First-principles data

Crystal & Symmetry & Functional & Volume [Å³ per atom] & experiment \\
\hline
cesium tellurium iodide & Fm-3m, #225 & PET-OMat-S (machine-learned potential) & 49.2 & - \\
ordered Al0.5Ga0.5P0.25As0.75 & Amm2, #38 & GFN1-xTB (tight binding) & 22.5 & - \\
ordered Ti0.5Zr0.5O2 & P-421m, #113 & rigid-ion Morse (force field) & 11.6 & - \\
NbIn3N4 & Pm-3m, #221 & PBEsol & 12.2 & - \\
In2Ga3P2As3 & Cm & PET-OMat-S (machine-learned potential) & 24.7 & - \\
ordered MoS0.25Se0.25Te1.5 & Pm, #6 & PBE+D3(BJ) & 22.9 & - \\
HfWO5 & Pm, #6 & r²SCAN & 13.6 & - \\
Al4P3Sb & Pmm2 & LDA & 21.9 & - \\
TeMoO6 & P4mm, #99 & PBE & 14.0 & - \\
ordered Sc0.75In0.25N & P21/m, #11 & PBE & 11.9 & - \\
diiron boride & I4/mcm, #140 & PET-OMat-S (machine-learned potential) & 9.0 & volume 9.24 Å³/atom (diffraction) \\
Se2SiO6 & P21/c, #14 & SevenNet-l3i5 (machine-learned potential) & 13.8 & - \\
lanthanum nickel carbide & Amm2, #38 & MACE-MPA-0 (machine-learned potential) & 13.9 & - \\
Ti2Ag & I4/mmm, #139 & PET-OMat-S (machine-learned potential) & 17.3 & - \\
PtPdSi2 & Pmn21, #31 & PET-OMat-S (machine-learned potential) & 15.2 & - \\
tetradymite-type Bi2Se2Te & - & PET-OMat-S+D3(BJ) (machine-learned potential) & 30.1 & volume 29.43 Å³/atom (diffraction) \\
PdNi2 & Immm, #71 & PBEsol & 11.9 & - \\
Cu6BrCl5 & P31m, #157 & LDA & 18.5 & - \\
Sb4SeTe5 & P-1 & PBE+D3(BJ) & 30.6 & - \\
hafnium oxide & Pca21, #29 & MACE-MPA-0+D3(BJ) (machine-learned potential) & 11.1 & HfO2 (P21/c): volume 11.53 Å³/atom (diffraction) \\
In2Al2S5O & C2, #5 & PBEsol & 17.7 & - \\
L12 Fe3Ni & - & PET-OMat-S (machine-learned potential) & 10.4 & - \\
In3Se2S & Cm, #8 & SevenNet-0+D3(BJ) (machine-learned potential) & 28.5 & - \\
Li3Al2GaO6 & C2/m, #12 & vdW-DF-cx & 8.6 & - \\